DFT results

| Formula | Space group | System | lab value | Theory | Remark | Result |
|---|---|---|---|---|---|---|
| Ba3Fe2GeO9 | P-3m1 | - | - | BLYP | - | spin polarisation near the Fermi level -1.98 %; largest spin moment on one atom 3.121 μB |
| Pd3Co2In2 | C2/m | -3% biaxial strain in the (100) plane | - | GGA-PBEsol | - | spin polarisation near the Fermi level -48.42 %; largest spin moment on one atom 1.466 μB; energy relative to the unstrained cell 13.50 meV/atom; mean in-plane stress, positive in tension -5.318 GPa |
| HfVTi3S10 | P3m1 | - | - | DFT-LDA | - | spin polarisation near the Fermi level 27.46 %; largest spin moment on one atom 1.022 μB |
| hematophanite (Pb4Fe3O8Cl) | - | under an applied pressure of 12 GPa | Pb4Fe3O8Cl (P4/mmm): ordered moment 3.94 μB (for Fe, at 10 K, by neutron diffraction, on a powder) | WC | - | spin polarisation near the Fermi level -64.75 %; largest spin moment on one atom 3.620 μB |
| Al4Co5 | I4/mmm | on the lattice of Fe4Co5 | - | optB88-vdW | doubtful | spin polarisation near the Fermi level -46.27 % |
| MnFe3Pd3Ni | No. 25 | (001) in-plane biaxial strain of +2.4% | - | r2SCAN meta-GGA | - | spin polarisation near the Fermi level -57.37 %; largest spin moment on one atom 3.928 μB; mean in-plane stress, positive in tension 6.915 GPa |
| Hf2MoS6 | No. 148 | under an applied pressure of 2 GPa | - | r2SCAN+rVV10 | - | spin polarisation near the Fermi level 99.46 %; largest spin moment on one atom 1.606 μB |
| Heusler Co2FeSi | - | - | - | r2SCAN meta-GGA | doubtful | spin polarisation near the Fermi level 58.03 % |
| Ba2DyBiO6 | No. 225 | - | - | GGA-PBEsol | - | spin polarisation near the Fermi level -95.63 %; largest spin moment on one atom 4.904 μB |
| GdTe2 (gadolinium ditelluride) | No. 129 | uniaxial strain ε = -1% along [001] | - | mBEEF | - | spin polarisation near the Fermi level -5.31 %; largest spin moment on one atom 6.846 μB |
| Ca3RuO6 | No. 12 | fixed Ba3RuO6 cell | - | GGA-PBEsol | - | spin polarisation near the Fermi level 92.84 %; largest spin moment on one atom 1.250 μB |
| NpCo2 | No. 227 | (001) in-plane biaxial strain of +0.75% | - | GGA-PBEsol | doubtful | spin polarisation near the Fermi level 59.38 % |
| Ta5Mn4Co | No. 123 | - | - | GGA-PBEsol | - | spin polarisation near the Fermi level 14.22 % |
| V2CoNiSi2 | P-4m2 | +1% biaxial strain in the (001) plane | - | GGA-PBEsol | doubtful | spin polarisation near the Fermi level 25.82 % |
| Cd6Co | No. 148 | - | - | HSE12s | doubtful | spin polarisation near the Fermi level 3.40 % |
| Ti2MoTe6 | C2/m | - | - | HSE06 hybrid DFT | - | spin polarisation near the Fermi level -10.50 %; largest spin moment on one atom 1.532 μB |